DFT results

[PBE] La2Au6SnSiAl2 in C2/m: Si–neighbour distance averaged over the 8 closest atoms = 2.803 Å, Sn–neighbour distance averaged over the 8 closest atoms = 2.905 Å
[PBEsol] nickel trialuminide (NiAl3) in R-3m: volume = 14.2 Å³/atom
[LDA] CuSiO3 in Pmma, sheet, 1 layer (remark: not the ground state): E_vac − E_CBM = 6.39 eV
[PBEsol] ordered Cd0.75Hg0.25S0.75Se0.25 in P3m1: cell length a = 4.184 Å, cell length c = 13.63 Å
[r2SCAN] wolframite indium orthotantalate in P2/c, neutral copper interstitial defect, cell size N_atoms = 24: largest displacement of a host atom = 0.212 Å
[r2SCAN] wurtzite cadmium monosulfide, (10-10)-oriented surface, 14.3 Å thick: E_vac − E_CBM = 4.41 eV; vs experiment: CdS (P63mc): electron affinity = 4.5 eV
[PBE+D3(BJ)] niobium(IV) selenide (NbSe2) in R-3m: formation energy per atom = -0.83 eV/atom
[PBE] antifluorite dilithium telluride, (111)-oriented surface, 7.4 Å thick: computed energy gap = 3.05 eV
[GFN1-xTB (tight binding)] Si3CGe2 in Imm2, gallium-on-silicon substitution (next to 2 C), doped with 16.7% gallium, biaxially strained by +1.6% in the ordered crystal's own (001) plane: DOS near EF (about ±0.4 eV) = 0.245 states/eV per atom
[WC] Hg5S4Se in I-4m2, (100) surface, 8.4 Å film (remark: doubtful: it includes the strain energy of another functional's geometry): surface energy σ = 0.28 J m⁻²
[PBE+D3(BJ)] B2 AuMg in Pm-3m, (110) surface, 9.2 Å film: E_vac − EF = 4.16 eV
[PBEsol] ordered In0.5Al0.5Se, free-standing 2D crystal (remark: doubtful): me* = 0.21 mₑ
[PBE] Hg3Li in P63/mmc: formation energy per atom = -0.20 eV/atom; vs experiment: formation enthalpy = -113 kJ/mol
[RPBE] wulfenite (lead molybdenum oxide) in I41/a, (001)-oriented surface, 6.2 Å thick: ionization potential = 6.95 eV
[PBE] ordered Ba0.5Sr0.5Si2 in C2221, (110)-oriented surface, 20.0 Å thick: E_vac − EF = 3.44 eV
[LAK] zinc-blende cadmium(II) selenide, tellurium-on-selenium substitution, 1 of 16 replaced (remark: doubtful: it includes the strain energy of another functional's geometry): energy of substitution = 0.56 eV
[PBEsol] ordered K0.5Na0.5Ta0.5Nb0.5O3 in F-43m (remark: doubtful): me* = 0.39 mₑ
[LDA] ordered In0.5Ga0.5S0.25Se0.75 in P3m1, silicon-on-gallium substitution (next to 1 In and 3 Se), ε_biaxial = +1%, strain plane (0001) in the ordered-cell basis, doping level 1/8 (remark: doubtful: it includes the strain energy of another functional's geometry): energy of substitution = 1.54 eV
[MACE-MPA-0 (machine-learned potential)] Al2NP in P3m1: lowest zone-center optical phonon frequency (negative if imaginary) = 161.8 cm⁻¹
[PBE+SOC] potassium iodide (KI) in Pm-3m, (110)-oriented surface, 6.1 Å thick: ionization potential = 4.71 eV; vs experiment: KI (Fm-3m): ionisation energy = 7.19 eV (photoelectric threshold)
[PBE] InBP2 in R3m, (11-20)-oriented surface, 3.7 Å thick: E_vac − E_CBM = 4.19 eV
[PBE+D3(BJ)] ordered WS1.25Te0.75 in Pm, neutral sulfur-site vacancy (site 1 of 5), 24-atom supercell, referenced to the pure elements: formation enthalpy = 3.93 eV
[PBE+D3(BJ)] BiSbSe3 in R3m, neutral antimony-site vacancy, cell size N_atoms = 35 (remark: doubtful: the moment doesn't fit the electron count, so bands are partly filled on this k-mesh): computed largest spacing between adjacent energy levels near the Fermi level = 0.302 eV, computed HOMO-LUMO gap = 0.000 eV
[PBE] GaSe in P63/mmc, (10-10) surface, 16.3 Å film: E_vac − EF = 4.84 eV; vs experiment: GaSe (P-6m2): work function = 5.2 eV (ultraviolet photoemission in ultrahigh vacuum)
[HSE06] titanium orthosilicate (TiSiO4) in Cmmm, (010)-oriented surface, 15.9 Å thick: computed minimum vertical band gap = 2.407 eV
[SevenNet-0 (machine-learned potential)] ordered Cs0.5Rb0.5SbO3 in Fm-3m: modulus of rigidity (Hill average) = 86.94 GPa, Young's modulus E in the Hill approximation = 208.7 GPa, maximum phonon frequency at Γ (simulation cell) = 660.2 cm⁻¹, alloy formation enthalpy from the Pm-3m parent compounds CsSbO3 and RbSbO3 = 6.726 meV/atom, Hill-averaged Poisson ratio = 0.200, vL (polycrystal) = 5.962 km s⁻¹
[PBEsol] Rb2Al2As2O7 in Imm2: me* = 1.16 mₑ
[PBEsol+U] HfTi2GeO8 in Cmm2, neutral oxygen-site vacancy (site 2 of 4), cell size N_atoms = 24: net spin magnetisation per cell = 0.000 μ_B, max. atomic spin moment ms = 0.514 μ_B
[PET-MAD-S 1.6 (machine-learned potential)] Th3Sc in Pm-3m: transverse wave speed cT in a polycrystalline solid = 1.409 km s⁻¹, θD from the mean sound velocity = 154.0 K
[HSE06@PBE] ordered SnPtS3.5Se0.5 in Cm, free-standing 2D crystal, 1 layer thick (remark: doubtful): E_vac − E_CBM = 4.47 eV
[r2SCAN] GaAs in R-3m, (0001) surface, 13.3 Å film: computed energy gap = 0.00 eV; vs experiment: bulk GaAs (phase not stated): band gap = 1.4 eV (n+ layer, rounded value)
[PET-OMAD-S+D3(BJ) (machine-learned potential)] ordered SnS1.4Se0.6 in Cm, free-standing 2D crystal, 1 layer thick: cleaving energy = 0.52 J m⁻²